First-principles data

Crystal, Space group, System, Functional, Remark, Result, experiment
hexagonal GaHfN2F, "P-6m2, #187", -, GGA-PBE, -, direction-averaged hole mass mh (harmonic mean) 0.262 m_e, -
Ta, Fm-3m, -, rSCAN, -, V/N 18.6 Å³ per atom, "Ta (P-421m): volume 18.44 Å³/atom (295 K, diffraction)"
orthorhombic ordered Ta0.5Nb0.5O2, "Cmmm, #65", -, GGA-PBEsol, -, N(E) within ~0.2 eV of EF 0.483 states/eV per atom, -
cotunnite-type SrH2, -, -, GGA-PBEsol, without LO-TO splitting, highest phonon wavenumber at q = 0 (without LO–TO splitting) 1059 cm^-1, -
tetragonal Fe2Co3Pt7Cu2, "P4mm, #99", -, SevenNet-0 (machine-learned potential), -, K0 191 GPa, -
tetragonal Pb3SnRu2O9, "P4/mmm, #123", -, r²SCAN, -, total magnetic moment per atom 0.27 μB per atom, -
tetragonal ScYAl2N4, "P-42m, #111", -, GGA-PBE, -, direction-averaged hole mass mh (harmonic mean) 2.506 m_e, -
WSe2, -, sheet, GGA-PBEsol, -, IP 5.15 eV, -